DFT results

DFT-PBEsol run on Ba2TiVS6 (space group P-3m1), +1.5% (0001) biaxial strain finished: strain component in the direction normal to (0001) = -0.497 %
MACE-MPA-0 (machine-learned potential) run on Pb2ZrSnO6 (space group Amm2), -2% (100) biaxial strain finished: strain energy = 9.079 meV per atom, average in-plane stress (tensile positive) = -5.205 GPa
GFN1-xTB (tight binding) run on InGaN2 (space group R3m), -1.2% biaxial strain in the (0001) plane finished: strain energy = 2.088 meV per atom, average in-plane stress (tensile positive) = -1.941 GPa
SevenNet-0+D3(BJ) (machine-learned potential) run on TiSi3O8 (space group R-3m), R-3m-ordered, unlike-pair fraction 50% finished: energy measured from that of the R3m ordering with an unlike-pair fraction of 50% = -0.039 meV per atom
Vashishta (force field) run on alpha-cristobalite silica (space group P43212), uniaxial strain ∥ [110]: -2% finished: average volume per atom = 13 Å³/atom; vs expt.: unstrained SiO2 (P41212): volume = 14.36 Å³/atom (301 K, diffraction)
DFT-r2SCAN run on anti-CdI2-type silver oxide, +1.5% (0001) biaxial strain finished: lowest ω_opt(Γ) (< 0 if imaginary) = 129.6 cm⁻¹
DFT-PBE run on LuV4Fe2Si6 (space group Immm) finished: magnetization M = 0.0 μB per atom
DFT-PBEsol run on RuCu (space group Pm-3m), on the lattice of RuAl finished: compression modulus = 183 GPa
DFT-PBEsol run on rhombohedral barium titanate (space group R3m), -1% (0001) biaxial strain (remark: doubtful) finished: me* = 0.87 mₑ; vs expt.: BaTiO3 (P4mm): electron mass = 6.5 m_e (n-type)
MACE-MPA-0 (machine-learned potential) run on CuAl5 (space group P-3m1), uniaxial strain ∥ [0001]: -4.5% finished: average volume per atom = 15 Å³/atom
DFT-PBEsol run on KNbO3 (space group Pm-3m), -1.6% uniaxial strain along [111] finished: calculated Eg = 1.4 eV
DFT-PBEsol run on HfTi2W3N6 (space group P3m1) finished: DOS near EF (about ±0.4 eV) = 0.371 states/eV per atom
DFT (LDA) run on Nb3Mo3AgAl (space group Pmm2), uniaxial strain ∥ [010]: -1.2% finished: DOS near EF (about ±0.2 eV) = 1.089 states/eV per atom
LAK run on C15 ScAl2 (space group Fd-3m) (remark: doubtful: it includes the strain energy of another functional's geometry) finished: formation energy = -0.5 eV atom⁻¹; vs expt.: formation enthalpy = -141.6 kJ/mol, or -0.4892 eV/atom (reaction calorimetry)
PBE0@PBE run on InAl3N4 (space group P3m1), under 15 GPa finished: calculated direct band gap = 3.467 eV
DFT-PBE run on Ho2Mn12GaGe11 (space group P6mm) finished: formation energy = -0.3 eV atom⁻¹